Simulation summary

Formula; Symmetry; Functional; Remark; Mean atomic volume [A^3/atom]; experiment
orthorhombic cadmium stannate; -; HSE; -; 12.7; volume = 12.51 Å³/atom (diffraction)
Cr3MoFe2; Amm2; r²SCAN; doubtful; 12.8; -
rhombohedral Ti2RhC; R-3m; r²SCAN; -; 12.7; -
Ru4Ni; Immm; r²SCAN; -; 13.0; -
tetragonal WPd5Cu4; P4/mmm; r²SCAN; -; 13.6; -
tetragonal La4Ni4Fe3RuAl8; I-42m; SevenNet-l3i5 (machine-learned potential); -; 17.6; -
Zr4InGeN2; P-6m2; MACE-MPA-0 (machine-learned potential); -; 16.7; -
trigonal Ni6AuAg3Sn2; P3m1; PET-OMat-S (machine-learned potential); -; 16.3; -
cubic PbS2 (lead(IV) sulfide); Pa-3; r²SCAN; -; 27.7; -
monoclinic Tl4ZrTe4; C2/m; HSE; -; 35.5; -
rhombohedral LaScO3 (lanthanum scandate); R-3; LAK; -; 14.8; LaScO3 (Pnma): volume = 13.31 Å³/atom (diffraction)
rhombohedral V2Ru3Ge2; R3m; r²SCAN; -; 14.5; -